First-principles data

At the HSE06 level, Mn$_2$CoIn (#216) (remark: not the ground state) shows a magnetization M of 2.5 μ_B/atom. When it is measured, the saturation moment per atom is 0.475 μB (polycrystal, 5 K, SQUID).

According to LDA (VWN), Ba$_2$Mg$_4$CoPt (#38) (m/n superlattice, m = 1, n = 1) has a magnetization M of 0.0 μ_B/atom.